With PBEsol, we obtain for Sr₃CaN₂Br₂ [Pm] (remark: doubtful) a hole effective mass (harmonic mean over directions) of 2.227 m₀. Calculations on Ca₂SiGeO₆ [Fm3̄m] with r²SCAN yield an electron band mass of 0.32 m₀. Calculations on Ti₃Zn₂Ga [P4/mmm] (-1.5% biaxial strain in the (001) plane) with r²SCAN+SOC yield a calculated VBM–CBM gap of 0.00 eV. Calculations on KGeP [P3m1] with M06-2X yield a calculated E_g^dir of 3.622 eV. Calculations on Nb4Ru3Al [P4/mmm] with LDA yield an electronic DOS in a window of about ±0.2 eV centered on the Fermi energy of 1.070 states/eV per atom. Calculations on GeBiTe3 [R-3] (+4.5% uniaxial strain along [1-100]) with rVV10 yield a frequency of the lowest Γ-point optical mode (negative values denote imaginary frequencies) of 28.97 cm^-1. Calculations on Cs2NaInBr4 [P2/m] with rev-vdW-DF2 yield a calculated VBM–CBM gap of 2.87 eV. With PBEsol, we obtain for Sc₃Ir₃Co₃AlIn₂ [Imm2] a ΔE_f of -0.55 eV atom⁻¹. Calculations on In₂Ga₂Sb₃As [C2] with optB88-vdW (remark: doubtful: it includes the strain energy of another functional's geometry) yield a ΔE_f of -0.14 eV atom⁻¹. Calculations on Sr₃PbO₄ [Amm2] (+1.5% biaxial strain in the (100) plane) with PET-OMat-S (machine-learned potential) yield an energy relative to the unstrained structure of 3.476 meV/atom and a direction-averaged in-plane stress σ_ip (positive for tension) of 2.004 GPa. With MACE-MPA-0 (machine-learned potential), we obtain for LaRuCoAs₂ [I4̄m2] a Voigt–Reuss–Hill shear modulus of 34.49 GPa, a Hill Young's modulus E_H of 91.88 GPa, a C11 of 179.5 GPa, a C12 of 76.19 GPa, a C13 of 79.62 GPa and a C33 of 81.17 GPa. With r²SCAN, we obtain for Li2HgPbO4 [I-42m] (remark: doubtful: it relaxed to a cell whose proportions differ from the given one's by over 8%) a hole effective mass (harmonic mean over directions) of 3.953 m₀. With HSE06, we obtain for VMnAl₂ [F4̄3m] (-2% uniaxial strain along [110]) a frequency of the lowest Γ-point optical mode (negative values denote imaginary frequencies) of 166.7 cm^-1. With r²SCAN+D3(BJ), we obtain for ScZnAsO [R3̄m] a calculated E_g^dir of 0.870 eV. With rev-vdW-DF2, we obtain for Ta₂ZrMoP₄ [Pmm2] an electronic DOS in a window of about ±0.2 eV centered on the Fermi energy of 0.276 states/eV per atom. With HSEsol+SOC, we obtain for Mg₂SnZn₂O₅ [R3m] a calculated VBM–CBM gap of 0.00 eV. With rSCAN, we obtain for CaCu₅ [F4̄3m] a V/N of 14.4 Å3/atom. With HLE17, we obtain for Cd₂SiTe₄ [I4̄2m] an electron band mass of 0.23 m₀. Calculations on InB₃N₃P [R3m] with HSE06 yield a ΔE_f of -0.12 eV atom⁻¹. With PBEsol, we obtain for PbZn₃SeTe₃ [Pmm2] a ΔE_f of -0.33 eV atom⁻¹. Calculations on CuHf₂Sb₃ [P4̄m2] with WC yield an electronic DOS in a window of about ±0.2 eV centered on the Fermi energy of 0.551 states/eV per atom. With PBEsol+SOC, we obtain for Re₃Se₄Te₂ [P3̄m1] an electronic DOS in a window of about ±0.2 eV centered on the Fermi energy of 1.062 states/eV per atom and a maximum absolute m_orb over all atomic sites of 0.253 μB. With optB88-vdW, we obtain for MoVTe4 [P-6m2] (-4.5% uniaxial strain along [1-100]) a magnetization M of 0.16 Bohr magnetons per atom. Calculations on Hg₅Se₄Te [R3m] with r²SCAN-L yield a V/N of 31.6 Å3/atom. Calculations on Ti₅TaN₆ [P3̄m1] with r²SCAN yield a V/N of 9.7 Å3/atom. With PBEsol, we obtain for Be₃Zn₃S₅Se [P3m1] (-2% biaxial strain in the (0001) plane) a V/N of 16.6 Å3/atom. With PET-MAD-S 1.6 (machine-learned potential), we obtain for HfZrAuAg [P4mm] a V/N of 19.6 Å3/atom. Calculations on Zr4O [Pm-3m] with PBEsol yield an electron-phonon resistivity at 300 K of 19.0 μΩ-cm. Calculations on HgYAuGa [F4̄3m] with PBEsol (remark: doubtful) yield an average Fermi velocity of 8.668 10⁵ m/s. With r²SCAN, we obtain for SnPbSi2O8 [P2/m] a ΔE_f of -2.00 eV atom⁻¹. Calculations on Rb2PdCdHgCl8 [Cm] with HSE06 yield a calculated VBM–CBM gap of 3.35 eV. With vdW-DF-cx, we obtain for HfGeO₄ [Cmmm] a V/N of 11.0 Å3/atom. As measured, HfGeO4 (I41/a) has a volume of 10.34 Å³/atom (diffraction).